Relaxed structures from a DFT study of interstitial Au in BN (F-43m)

They can include metastable forms and reference structures, such as a clean host or a free molecule. Learned potentials proposed many of the starting structures, and made any amorphous part.

A periodic cell (AuB64N64, net moment 1 μB), relaxed in DD-RSH-CAM with forces of up to 0.26 eV/Å left:
129
Lattice="-7.2194 0 7.2194 0 7.2194 7.2194 -7.2194 7.2194 0" pbc="T T T"
B -3.583 1.824 1.794
B -5.359 3.655 1.828
B -7.162 5.459 1.828
B -8.993 7.234 1.793
N -2.68 2.728 2.687
N -4.465 4.533 2.719
N -6.285 6.353 2.719
N -8.089 8.138 2.687
B -3.584 0.014 3.596
B -5.372 1.822 3.626
B -1.77 1.828 3.574
B -7.184 3.633 3.639
B -3.59 3.638 3.582
B -8.995 5.444 3.626
B -5.383 5.435 3.612
B -7.18 7.227 3.583
N -2.724 4.565 4.43
N -6.254 8.094 4.43
N -8.077 9.96 4.444
N -4.491 2.726 4.494
N -6.283 4.535 4.523
N -8.092 6.326 4.494
N -4.486 6.332 4.51
N -9.9 8.138 4.48
B -1.822 3.751 5.282
B -7.067 8.996 5.284
B -7.184 1.819 5.428
B -3.601 1.826 5.36
B -8.999 3.634 5.428
B -5.383 3.628 5.416
B -10.805 5.437 5.429
B -7.19 5.435 5.415
B -3.591 5.449 5.405
B -12.599 7.231 5.429
B -8.991 7.217 5.36
B -5.369 7.227 5.405
N -8.021 8.09 6.146
N -6.07 9.74 6.103
N -9.947 10.016 6.145
N -8.295 11.97 6.1
N -6.28 2.727 6.321
N -8.089 4.537 6.321
N -4.481 4.534 6.315
N -6.284 6.337 6.314
N -9.885 6.354 6.321
N -2.716 6.368 6.318
N -4.45 8.101 6.319
N -11.683 8.151 6.321
B -8.685 9.354 6.506
B -8.995 1.822 7.221
B -10.803 3.629 7.22
B -7.187 3.63 7.221
B -3.574 3.64 7.211
B -8.995 5.439 7.221
B -5.382 5.436 7.22
B -1.804 5.47 7.181
B -14.407 7.233 7.22
B -10.804 7.232 7.226
B -7.178 7.244 7.211
B -3.58 7.237 7.214
B -12.597 9.042 7.221
B -5.348 9.013 7.182
Au -7.359 10.683 7.248
B -12.591 5.447 7.251
B -9.056 8.978 7.963
N -8.089 2.729 8.115
N -9.895 4.537 8.118
N -6.283 4.534 8.117
N -8.096 6.348 8.123
N -4.484 6.332 8.123
N -11.681 6.355 8.121
N -13.499 8.142 8.118
N -6.299 8.139 8.13
N -2.678 8.14 8.118
N -11.689 9.94 8.123
N -4.481 9.946 8.113
N -9.897 11.736 8.129
N -8.09 13.556 8.112
N -9.989 8.047 8.281
N -6.149 11.889 8.272
N -8.255 9.776 8.697
B -8.993 3.632 9.014
B -10.797 5.431 9.027
B -7.178 5.437 9.024
B -12.606 7.24 9.027
B -5.384 7.228 9.028
B -14.404 9.044 9.014
B -12.6 10.858 9.025
B -10.807 12.652 9.028
B -8.975 7.166 9.122
B -10.87 9.061 9.122
B -7.138 8.977 9.201
B -9.059 10.896 9.2
N -8.088 4.542 9.908
N -9.9 6.317 9.948
N -6.281 6.33 9.934
N -11.72 8.137 9.948
N -4.485 8.138 9.921
N -13.496 9.949 9.908
N -11.706 11.756 9.933
N -9.898 13.552 9.921
N -8.073 8.062 10.028
N -6.257 9.944 9.977
N -9.974 9.964 10.028
N -8.093 11.778 9.977
B -7.176 3.642 10.803
B -8.995 5.442 10.816
B -10.803 7.233 10.848
B -12.594 9.041 10.817
B -12.606 12.65 10.838
B -7.178 7.211 10.873
B -9.006 9.03 10.887
B -10.826 10.859 10.873
N -8.089 6.359 11.711
N -9.903 8.135 11.748
N -11.678 9.948 11.713
N -8.092 9.945 11.75
N -13.509 11.747 11.725
N -11.699 13.556 11.736
N -6.273 8.135 11.752
N -9.902 11.763 11.752
B -7.219 5.467 12.604
B -8.999 7.241 12.641
B -10.796 9.037 12.642
B -12.571 10.818 12.606
N -8.091 8.141 13.54
N -9.896 9.946 13.54
N -11.702 11.748 13.543
N -13.508 13.555 13.542

A periodic cell (AuB64N64, charge -1), relaxed in DD-RSH-CAM with forces of up to 0.24 eV/Å left:
129
Lattice="-7.2194 0 7.2194 0 7.2194 7.2194 -7.2194 7.2194 0" pbc="T T T"
B -3.585 1.827 1.79
B -5.366 3.656 1.823
B -7.161 5.452 1.823
B -8.99 7.232 1.79
N -2.68 2.731 2.682
N -4.466 4.531 2.718
N -6.286 6.351 2.719
N -8.087 8.137 2.682
B -3.58 0.018 3.595
B -5.372 1.826 3.624
B -1.765 1.834 3.572
B -7.184 3.633 3.635
B -3.588 3.642 3.581
B -8.991 5.445 3.623
B -5.383 5.434 3.61
B -7.175 7.229 3.582
N -2.719 4.569 4.423
N -6.249 8.099 4.423
N -8.073 9.964 4.428
N -4.492 2.728 4.489
N -6.282 4.535 4.522
N -8.089 6.324 4.489
N -4.487 6.33 4.511
N -9.895 8.142 4.474
B -1.823 3.737 5.279
B -7.081 8.995 5.28
B -7.181 1.82 5.427
B -3.587 1.843 5.359
B -8.998 3.636 5.427
B -5.379 3.63 5.412
B -10.801 5.446 5.434
B -7.188 5.438 5.412
B -3.587 5.446 5.4
B -12.59 7.236 5.434
B -8.974 7.23 5.359
B -5.372 7.23 5.4
N -7.991 8.097 6.108
N -6.075 9.745 6.094
N -9.94 10.047 6.107
N -8.29 11.963 6.093
N -6.278 2.728 6.32
N -8.088 4.539 6.321
N -4.48 4.535 6.31
N -6.282 6.336 6.31
N -9.879 6.366 6.328
N -2.714 6.366 6.316
N -4.452 8.102 6.317
N -11.671 8.158 6.328
B -8.745 9.293 6.592
B -8.994 1.823 7.219
B -10.806 3.632 7.219
B -7.184 3.633 7.219
B -8.994 5.448 7.223
B -5.379 5.438 7.213
B -1.797 5.456 7.177
B -14.404 7.231 7.219
B -3.581 7.236 7.21
B -7.187 7.259 7.192
B -12.588 9.043 7.223
B -5.362 9.019 7.177
B -10.778 10.85 7.192
B -12.592 5.444 7.255
B -10.793 7.243 7.254
Au -7.379 10.661 7.253
B -9.087 8.95 7.971
N -8.087 2.73 8.113
N -9.895 4.539 8.117
N -6.281 4.537 8.113
N -4.484 6.333 8.12
N -11.684 6.353 8.124
N -8.1 6.355 8.122
N -13.498 8.142 8.117
N -6.302 8.138 8.127
N -2.677 8.14 8.115
N -11.682 9.937 8.122
N -4.483 9.948 8.109
N -9.898 11.735 8.127
N -8.088 13.554 8.109
N -6.146 11.891 8.271
N -10.012 8.025 8.357
N -8.257 9.777 8.724
B -8.992 3.635 9.012
B -10.799 5.43 9.031
B -7.18 5.444 9.019
B -12.607 7.237 9.031
B -5.389 7.233 9.02
B -14.401 9.044 9.012
B -12.593 10.856 9.02
B -10.804 12.648 9.02
B -8.989 7.167 9.137
B -10.87 9.048 9.138
B -7.158 8.988 9.203
B -9.048 10.877 9.203
N -8.086 4.545 9.902
N -6.279 6.331 9.932
N -4.484 8.139 9.917
N -13.492 9.95 9.903
N -11.705 11.757 9.932
N -9.897 13.553 9.918
N -9.902 6.305 9.959
N -11.732 8.135 9.959
N -8.073 8.053 10.041
N -6.256 9.944 9.979
N -9.983 9.964 10.04
N -8.092 11.78 9.979
B -7.177 3.641 10.798
B -8.998 5.44 10.819
B -12.597 9.039 10.819
B -12.605 12.651 10.836
B -10.807 7.23 10.851
B -7.178 7.21 10.875
B -9.007 9.03 10.885
B -10.827 10.859 10.875
N -8.086 6.357 11.714
N -11.68 9.951 11.714
N -13.506 11.749 11.72
N -11.695 13.56 11.736
N -9.904 8.133 11.751
N -6.269 8.136 11.755
N -8.091 9.945 11.751
N -9.9 11.768 11.755
B -7.22 5.46 12.606
B -8.998 7.238 12.641
B -10.799 9.038 12.641
B -12.576 10.816 12.607
N -8.089 8.141 13.539
N -9.895 9.947 13.539
N -11.7 11.751 13.543
N -13.504 13.556 13.543

A periodic cell (AuB64N64, charge +4, net moment 1 μB), relaxed in DD-RSH-CAM with forces of up to 0.23 eV/Å left:
129
Lattice="-7.2194 0 7.2194 0 7.2194 7.2194 -7.2194 7.2194 0" pbc="T T T"
B -0.01 0.014 0.011
B -1.81 1.821 0.03
B -3.629 3.643 0.035
B -5.44 5.44 0.018
B -1.81 0.037 1.812
B -3.618 1.833 1.821
B -0.023 1.822 1.814
B -5.422 3.633 1.817
B -1.817 3.626 1.821
B -7.228 5.441 1.802
B -3.626 5.409 1.808
B -5.482 7.178 1.75
N -2.716 2.731 2.715
N -4.523 4.53 2.714
N -6.322 6.343 2.713
N -8.129 8.148 2.714
B -3.622 0.045 3.622
B -5.415 1.831 3.62
B -1.819 1.834 3.62
B -7.2 3.641 3.613
B -3.617 3.624 3.619
B -0.028 3.645 3.632
B -5.432 5.409 3.614
B -1.803 5.409 3.629
B -8.987 5.504 3.614
B -3.628 7.042 3.638
B -7.239 7.246 3.606
B -5.555 9.043 3.681
N -4.521 2.73 4.518
N -6.327 4.533 4.517
N -2.714 4.53 4.522
N -4.533 6.307 4.533
N -8.104 6.368 4.53
N -9.934 8.149 4.52
N -6.361 8.117 4.539
N -8.131 9.952 4.523
B -5.429 0.034 5.429
B -7.203 1.816 5.436
B -3.619 1.832 5.414
B -5.417 3.626 5.418
B -1.813 3.634 5.422
B -7.212 5.44 5.428
B -3.61 5.409 5.434
B -0.013 5.44 5.44
B -5.437 7.225 5.442
B -9.034 7.265 5.427
B -7.258 9.055 5.442
B -8.989 3.636 5.482
B -10.851 5.511 5.492
B -1.751 7.181 5.48
B -5.504 10.885 5.511
B -3.682 9.037 5.574
N -6.326 2.725 6.324
N -8.106 4.538 6.349
N -4.519 4.534 6.324
N -6.327 6.338 6.324
N -2.713 6.343 6.321
N -11.744 8.145 6.321
N -8.129 8.146 6.323
N -9.932 9.951 6.319
N -8.134 11.759 6.329
N -9.933 6.369 6.353
N -4.532 8.113 6.366
N -6.368 9.953 6.366
B -5.434 1.817 7.202
B -7.23 3.618 7.229
B -3.61 3.643 7.198
B -9.034 5.44 7.245
B -5.425 5.445 7.211
B -1.801 5.442 7.226
B -10.849 7.23 7.202
B -7.228 7.243 7.227
B -3.611 7.248 7.238
B -9.017 9.048 7.189
B -7.235 10.864 7.236
B -5.441 9.052 7.259
N -8.128 2.726 8.131
N -9.936 4.534 8.131
N -6.352 4.541 8.101
N -11.743 6.342 8.135
N -8.132 6.336 8.129
N -4.524 6.377 8.092
N -13.539 8.144 8.135
N -9.926 8.092 8.058
N -6.326 8.147 8.126
N -2.715 8.148 8.13
N -8.114 9.948 8.11
N -11.733 9.955 8.109
N -4.525 9.951 8.132
N -9.941 11.75 8.132
N -6.332 11.758 8.136
N -8.132 13.561 8.132
B -10.804 8.999 8.784
B -5.479 3.646 8.98
B -7.244 5.443 9.034
B -3.624 5.518 8.968
B -9.016 7.212 9.015
B -5.427 7.266 9.03
B -7.19 9.048 9.014
B -8.954 10.882 8.951
N -11.962 12.014 9.719
N -9.756 9.656 9.75
N -8.129 4.534 9.935
N -9.932 6.314 9.932
N -6.358 6.375 9.931
N -8.062 8.094 9.923
N -4.523 8.149 9.932
N -13.543 9.959 9.945
N -6.323 9.951 9.93
N -8.14 11.747 9.94
N -9.94 13.57 9.935
N -11.705 8.172 9.982
B -10.585 8.839 10.602
B -5.489 5.518 10.837
B -7.203 7.232 10.846
B -8.781 9.004 10.798
Au -10.878 10.935 10.844
N -8.133 6.342 11.742
N -6.323 8.146 11.742
N -9.974 8.16 11.715
N -8.114 9.954 11.732
N -13.555 11.765 11.743
N -11.744 13.575 11.741
N -11.959 9.788 11.991
N -9.754 11.978 11.961
N -8.134 8.144 13.541
N -13.549 13.563 13.549
N -9.944 9.953 13.553
N -11.746 11.766 13.562

A periodic cell (AuB64N64, charge +3), relaxed in DD-RSH-CAM with forces of up to 0.18 eV/Å left:
129
Lattice="-7.2194 0 7.2194 0 7.2194 7.2194 -7.2194 7.2194 0" pbc="T T T"
B -3.577 1.815 1.824
B -5.356 3.648 1.838
B -7.169 5.462 1.838
B -9.002 7.24 1.824
N -2.684 2.721 2.718
N -4.469 4.526 2.728
N -6.291 6.348 2.728
N -8.096 8.133 2.718
B -5.39 1.816 3.625
B -1.813 1.783 3.571
B -7.192 3.625 3.631
B -3.61 3.622 3.597
B -9.002 5.427 3.624
B -5.39 5.427 3.619
B -10.82 7.216 3.615
B -7.195 7.207 3.597
N -4.489 2.722 4.521
N -6.288 4.529 4.525
N -2.76 4.581 4.455
N -8.095 6.327 4.521
N -4.486 6.331 4.514
N -9.915 8.121 4.51
N -6.237 8.057 4.456
N -8.12 9.911 4.486
B -7.194 1.825 5.432
B -3.63 1.786 5.387
B -8.993 3.623 5.432
B -5.398 3.623 5.43
B -1.949 3.922 5.395
B -10.8 5.422 5.426
B -7.194 5.419 5.429
B -3.627 5.48 5.433
B -12.615 7.237 5.426
B -9.031 7.187 5.387
B -5.338 7.19 5.432
B -6.902 8.868 5.393
B -8.447 9.594 5.867
N -5.987 9.65 6.198
N -8.384 12.053 6.196
N -6.289 2.726 6.331
N -8.091 4.528 6.331
N -4.484 4.533 6.333
N -9.899 6.329 6.325
N -6.284 6.333 6.333
N -2.737 6.396 6.335
N -11.707 8.138 6.325
N -8.112 8.144 6.299
N -4.422 8.081 6.335
N -9.893 9.925 6.299
Au -7.249 10.789 7.033
B -8.994 1.823 7.24
B -10.783 3.617 7.239
B -7.193 3.623 7.236
B -8.992 5.42 7.229
B -10.82 7.216 7.218
B -14.42 7.254 7.239
B -12.616 9.044 7.229
B -3.623 3.679 7.286
B -5.389 5.428 7.256
B -12.575 5.463 7.254
B -1.867 5.558 7.259
B -7.138 7.193 7.286
B -3.577 7.24 7.251
B -5.26 8.949 7.261
B -9.08 8.954 7.415
N -8.092 2.725 8.139
N -9.891 4.529 8.135
N -6.29 4.527 8.143
N -8.089 6.335 8.135
N -11.685 6.352 8.129
N -13.507 8.146 8.135
N -6.275 8.121 8.146
N -2.678 8.14 8.146
N -11.701 9.948 8.135
N -4.464 9.933 8.141
N -9.914 11.762 8.146
N -8.103 13.573 8.14
N -4.487 6.329 8.15
N -9.945 8.091 8.161
N -8.249 9.785 8.322
N -6.159 11.878 8.264
B -8.995 3.621 9.034
B -10.796 5.428 9.032
B -7.183 5.423 9.049
B -12.608 7.24 9.032
B -14.415 9.041 9.034
B -12.613 10.854 9.048
B -8.992 7.208 9.059
B -5.376 7.215 9.065
B -10.828 9.044 9.059
B -7.156 8.995 9.105
B -9.04 10.882 9.103
B -10.821 12.661 9.065
N -8.095 4.528 9.95
N -9.898 6.337 9.929
N -11.699 8.138 9.929
N -4.488 8.131 9.945
N -13.509 9.941 9.95
N -6.288 9.945 9.939
N -8.092 11.749 9.939
N -9.905 13.549 9.945
N -6.291 6.323 9.956
N -8.096 8.122 9.954
N -9.914 9.939 9.954
N -11.713 11.746 9.956
B -9.001 5.465 10.808
B -10.796 7.241 10.838
B -7.183 7.243 10.846
B -12.573 9.034 10.809
B -14.393 10.862 10.835
B -10.794 10.855 10.847
B -8.993 9.043 10.86
B -12.606 12.65 10.86
N -8.108 6.375 11.712
N -9.894 8.143 11.736
N -6.29 8.14 11.744
N -11.664 9.927 11.714
N -8.093 9.944 11.744
N -9.897 11.746 11.744
N -13.535 11.722 11.789
N -11.713 13.543 11.752
B -7.219 5.533 12.618
B -9.01 7.269 12.649
B -10.767 9.026 12.65
B -12.506 10.82 12.619
N -8.097 8.146 13.55
N -9.891 9.939 13.55
N -11.693 11.737 13.554
N -13.519 13.563 13.554

A periodic cell (AuB64N64, net moment 1 μB), relaxed in r2SCAN with forces of up to 0.32 eV/Å left:
129
Lattice="-7.2194 0 7.2194 0 7.2194 7.2194 -7.2194 7.2194 0" pbc="T T T"
B -1.791 1.817 0.036
B -3.596 3.61 0.033
B -3.598 1.818 1.841
B -5.381 3.638 1.85
B -1.787 3.611 1.842
B -3.59 5.416 1.834
B -9.008 7.235 1.848
B -5.395 7.221 1.838
B -7.202 9.025 1.837
B -7.176 5.437 1.862
N -8.103 8.106 2.726
N -2.679 2.714 2.755
N -4.472 4.512 2.757
N -6.296 6.331 2.754
B -5.391 1.819 3.634
B -7.2 3.61 3.635
B -3.595 3.617 3.637
B -9.006 5.402 3.636
B -5.398 5.416 3.641
B -10.816 7.204 3.636
B -7.193 7.192 3.63
B -9.005 8.97 3.617
B -7.19 10.82 3.645
N -6.292 4.51 4.542
N -2.78 4.672 4.45
N -8.101 6.298 4.537
N -4.512 6.34 4.536
N -6.266 8.043 4.495
N -9.911 8.091 4.537
N -8.031 9.757 4.487
N -4.474 2.714 4.551
B -7.195 1.818 5.44
B -9.007 3.61 5.444
B -5.39 3.611 5.444
B -1.85 4.34 5.387
B -10.816 5.402 5.446
B -7.197 5.404 5.446
B -12.604 7.235 5.444
B -9.002 7.183 5.449
B -5.387 7.206 5.446
B -7.082 8.892 5.405
B -10.833 8.969 5.446
B -3.589 9.03 5.441
B -3.661 5.511 5.465
B -8.7 10.115 5.751
N -6.077 9.702 6.152
N -8.274 12.313 6.186
N -6.292 2.713 6.347
N -8.101 4.507 6.348
N -4.48 4.514 6.34
N -9.911 6.298 6.348
N -11.724 8.106 6.346
N -4.468 8.1 6.349
N -6.287 6.298 6.351
N -2.767 6.422 6.364
N -8.087 8.049 6.362
N -9.963 9.754 6.419
Au -7.358 10.866 7.08
B -12.614 9.025 7.249
B -5.361 8.99 7.227
B -7.199 3.61 7.252
B -12.589 5.438 7.275
B -9.005 5.404 7.255
B -5.391 5.412 7.262
B -1.851 5.588 7.302
B -14.415 7.249 7.256
B -10.821 7.192 7.257
B -7.186 7.19 7.266
B -3.618 7.261 7.263
B -10.805 10.819 7.261
B -9.05 8.891 7.368
N -6.3 8.113 8.149
N -4.493 9.933 8.149
N -9.911 11.74 8.137
N -8.102 2.713 8.157
N -9.907 4.509 8.158
N -6.295 4.508 8.155
N -11.696 6.331 8.154
N -8.1 6.298 8.162
N -4.499 6.324 8.158
N -9.954 8.041 8.186
N -13.514 8.135 8.156
N -2.694 8.144 8.165
N -11.712 9.926 8.154
N -8.104 13.59 8.181
N -6.155 11.886 8.296
N -8.3 9.711 8.366
B -7.191 5.413 9.06
B -9.006 7.206 9.065
B -5.397 7.225 9.055
B -10.822 9.014 9.07
B -7.225 8.995 9.087
B -12.612 10.829 9.058
B -9.034 10.793 9.088
B -10.82 12.635 9.055
N -9.914 6.339 9.938
N -8.109 4.515 9.969
N -6.292 6.323 9.951
N -11.718 8.122 9.952
N -8.1 8.104 9.979
N -4.492 8.127 9.958
N -13.515 9.926 9.956
N -9.947 9.93 9.986
N -6.3 9.935 9.955
N -11.716 11.734 9.953
N -8.102 11.724 9.955
N -9.911 13.532 9.952
B -8.989 5.511 10.791
B -7.188 7.263 10.834
B -12.601 9.015 10.848
B -10.816 7.238 10.855
B -9.011 9.032 10.862
B -10.812 10.825 10.859
B -12.616 12.635 10.853
N -8.087 6.42 11.683
N -11.684 9.929 11.723
N -9.915 8.14 11.753
N -6.285 8.145 11.755
N -8.103 9.931 11.76
N -13.533 11.74 11.759
N -9.909 11.729 11.76
N -11.716 13.531 11.758
B -7.153 5.589 12.603
B -12.581 10.79 12.638
B -9.019 7.277 12.653
N -8.104 8.141 13.564
N -9.909 9.931 13.566
N -11.713 11.723 13.566
N -13.489 13.589 13.565
